DFT results

compound  symmetry  case  method  remark  result  experiment
orthorhombic CoCuGa₂  Pmn2₁, No. 31  -  GGA-PBEsol  -  electronic DOS in a window of about ±0.2 eV centered on the Fermi energy 0.524 states/eV per atom  -
Y2ScInN4  R-3m  +1% biaxial strain in the (10-10) plane  GGA-PBE  -  out-of-plane strain normal to (101̄0) -0.583 %  -
tetragonal LuAu₂B₂C  I4/mmm, No. 139  -  GGA-PBEsol  -  (ρλ)_c 19.18 10⁻¹⁶ Ω m²  -
trigonal InGaAlP₃  P3m1, No. 156  +3% (0001) biaxial strain, out-of-plane dimension fixed  r²SCAN  -  theoretical minimum direct band gap 1.201 eV  -
CaMg2Bi2  P-3m1  +0.5% biaxial strain in the (0001) plane  GGA-PBEsol  -  out-of-plane strain normal to (0001) -0.341 %  -
tetragonal ScAlN₂  P4/mmm, No. 123  -  SevenNet-l3i5 (machine-learned potential)  -  minimum optical phonon frequency ω_min at the Γ point (imaginary modes negative) 31.85 cm-1  -
tetragonal Na₂HgO₂  I4/mmm, No. 139  +2.4% [100]/[001] shear strain  HSE06@PBE  -  theoretical minimum direct band gap 3.281 eV  -
rhombohedral Sc₃Ga₃WO₁₂  R3, No. 146  -  DFT-LDA  doubtful  harmonic mean of the directional hole effective masses 2.586 m₀  -
rhombohedral Al₂Se₂Te  R3m, No. 160  with the lattice vectors of Ga₂Se₂Te  DFT-LDA  -  electronic DOS in a window of about ±0.2 eV centered on the Fermi energy 0.195 states/eV per atom  -
rhombohedral CdPbP₂  R3m, No. 160  -  GGA-PBEsol  -  mass per unit volume 5.986 g/cc; average nearest-neighbour interatomic distance 2.545 Å; a 4.233 Å; cell length c 20.47 Å; mean Pb-site bond distance (CN = 4) 2.651 Å  -
ZrTiS4  P-3m1  -  r2SCAN+D3(BJ)-ATM  -  volume per atom 21.1 Å^3/atom  -
rhombohedral Pb₂NCl  R3̄m, No. 166  -  PET-MAD-S 1.6 (machine-learned potential)  -  bulk modulus 59 GPa  -
tetragonal yttrium oxytelluride  I4/mmm, No. 139  -  r²SCAN  -  minimum optical phonon frequency ω_min at the Γ point (imaginary modes negative) 66.39 cm-1  -
cubic AsTe  Fm3̄m, No. 225  +1.6% uniaxial deformation along [111]  WC  doubtful  electronic DOS in a window of about ±0.2 eV centered on the Fermi energy 0.579 states/eV per atom; mean carrier speed at the Fermi energy 14.27 10⁵ m/s  -
tetragonal SrBaZr₂O₆  P4/mmm, No. 123  -  rigid-ion Morse (force field)  -  volume per atom 14.6 Å^3/atom  -
Mo2SSe3  P-3m1  +1.5% biaxial strain in the (0001) plane  r2SCAN+D3(BJ)  -  theoretical electronic band gap 0.54 eV  -
bcc iron  Im3̄m, No. 229  -  PW91  -  volume per atom 11.5 Å^3/atom  volume 11.64 Å³/atom (10 K, diffraction)
trigonal MgCdNF  P3m1, No. 156  +3% (0001) biaxial strain, out-of-plane dimension fixed  GGA-PBEsol  -  average nearest-neighbour interatomic distance 2.065 Å; shortest bond length from F to its first coordination sphere 2.054 Å; longest center-to-vertex distance in the F coordination polyhedron 2.054 Å  -
cubic TiNi₃  Pm3̄m, No. 221  with the lattice vectors of FeNi₃  EAM (force field)  -  Voigt–Reuss–Hill shear modulus 99.79 GPa; Young's modulus (Voigt–Reuss–Hill average) 263.9 GPa; elastic stiffness constant C11 320.3 GPa; elastic stiffness constant C12 210.8 GPa; elastic stiffness constant C44 149.0 GPa; polycrystalline Poisson's ratio ν (Hill average) 0.322  -
trigonal MoReS₃Se  P3m1, No. 156  -  DFT-LDA  doubtful: it includes the strain energy of another functional's geometry  ΔH_f -0.68 eV per atom  -
orthorhombic scandium tantalate  Cmc2₁, No. 36  pressure: 6 GPa  GGA-PBEsol  -  a 3.708 Å; cell parameter along the b axis 15.12 Å; cell length c 5.112 Å; mass per unit volume 6.719 g/cc; average nearest-neighbour interatomic distance 1.937 Å; shortest bond length from O to its first coordination sphere 1.840 Å  -
cubic Na₄Br₃Cl  Pm3̄m, No. 221  -  LDA (VWN)  -  harmonic mean of the directional hole effective masses 0.974 m₀  -
SnGe3Si2N8  Pm  +3% biaxial strain in the (001) plane, other dimensions held  GGA-PBEsol  -  average nearest-neighbour interatomic distance 1.827 Å; shortest bond length from N to its first coordination sphere 1.722 Å; longest center-to-vertex distance in the N coordination polyhedron 2.039 Å  -
RbCuTiN2  P-4m2  -  SCAN  -  harmonic mean of the directional hole effective masses 1.476 m₀  -